r2SCAN gives Al3As2Sb (P3m1) an isotropic aggregate VS of 3.192 km s⁻¹ and a Debye temperature from elastic wave velocities of 361.1 K.

PBEsol predicts that Ag2HgSnS2TeSe (Cm) has an isotropic aggregate VS of 1.470 km s⁻¹ and a Debye temperature from elastic wave velocities of 165.2 K.

HSE06 gives W2CoNi (Pmm2) an isotropic aggregate VS of 2.398 km s⁻¹ and a Debye temperature from elastic wave velocities of 343.8 K.

PBEsol predicts that TaNb3B3C (Cm) has an isotropic aggregate VS of 4.387 km s⁻¹ and a Debye temperature from elastic wave velocities of 652.3 K.

PBEsol gives ordered Mg0.25Cd0.5Hg0.25S0.5Se0.5 (Pm) an isotropic aggregate VS of 1.716 km s⁻¹ and a Debye temperature from elastic wave velocities of 194.5 K.

PET-OMat-S (machine-learned potential) gives ordered Hf0.5Zr0.5CrMo (Imm2) an isotropic aggregate VS of 2.514 km s⁻¹ and a Debye temperature from elastic wave velocities of 329.7 K.

PBEsol predicts that Ge2Sn4SiC (Amm2) has an isotropic aggregate VS of 2.177 km s⁻¹ and a Debye temperature from elastic wave velocities of 248.6 K.

SevenNet-0 (machine-learned potential) gives ordered ZnAl1.5In0.5O4 (R-3m) an isotropic aggregate VS of 3.868 km s⁻¹ and a Debye temperature from elastic wave velocities of 585.3 K.

HSE06 gives AuFe2Zn (P4/mmm) an isotropic aggregate VS of 2.286 km s⁻¹ and a Debye temperature from elastic wave velocities of 312.0 K.

PBEsol gives Hg3STeSe (Cc) an isotropic aggregate VS of 1.345 km s⁻¹ and a Debye temperature from elastic wave velocities of 146.4 K.

PBEsol gives Rb2AsPS4 (P1) an isotropic aggregate VS of 1.413 km s⁻¹ and a Debye temperature from elastic wave velocities of 150.3 K.

PBEsol gives Mn2GaC MAX phase an isotropic aggregate VS of 3.683 km s⁻¹ and a Debye temperature from elastic wave velocities of 554.9 K.

MACE-MPA-0 (machine-learned potential) gives Mg2OsRuO8 (P2) an isotropic aggregate VS of 2.991 km s⁻¹ and a Debye temperature from elastic wave velocities of 444.9 K.

MACE-MPA-0 (machine-learned potential) predicts that CsRb5Cl2Br4 (C2/m) has an isotropic aggregate VS of 1.428 km s⁻¹ and a Debye temperature from elastic wave velocities of 136.2 K.

MACE-MPA-0 (machine-learned potential) gives Ir3RhP4S4 (R3) an isotropic aggregate VS of 3.663 km s⁻¹ and a Debye temperature from elastic wave velocities of 484.1 K.

PBEsol predicts that AlRhF6 (R-3) has an isotropic aggregate VS of 3.236 km s⁻¹ and a Debye temperature from elastic wave velocities of 473.0 K.

r2SCAN gives Rh2Ir (Immm) an isotropic aggregate VS of 3.437 km s⁻¹ and a Debye temperature from elastic wave velocities of 472.3 K.

PET-OMat-S (machine-learned potential) gives ordered Pb2Cd0.5Hg0.5S2Se (P1) an isotropic aggregate VS of 1.287 km s⁻¹ and a Debye temperature from elastic wave velocities of 140.4 K.

PBEsol predicts that ordered NaHf1.5Zr0.5N3 (Cm) has an isotropic aggregate VS of 3.288 km s⁻¹ and a Debye temperature from elastic wave velocities of 467.5 K.

HSE06 predicts that Nb3Mo (Immm) has an isotropic aggregate VS of 2.153 km s⁻¹ and a Debye temperature from elastic wave velocities of 281.5 K. When Nb3Mo (alloy, Im-3m) is measured, the Debye temperature is 305 K (calorimetric, low-temperature specific heat).

PBEsol predicts that BaW2S6 (C2/m) has an isotropic aggregate VS of 1.865 km s⁻¹ and a Debye temperature from elastic wave velocities of 215.0 K.

PBEsol predicts that HgZn2S2Se (Imm2) has an isotropic aggregate VS of 2.032 km s⁻¹ and a Debye temperature from elastic wave velocities of 241.9 K.

PBEsol gives ordered Cs0.5Rb1.5PdH4 (P-4) an isotropic aggregate VS of 1.325 km s⁻¹ and a Debye temperature from elastic wave velocities of 159.4 K.

PET-OMAD-S (machine-learned potential) gives Ir2CuPtAl4 (C222) an isotropic aggregate VS of 2.784 km s⁻¹ and a Debye temperature from elastic wave velocities of 387.1 K.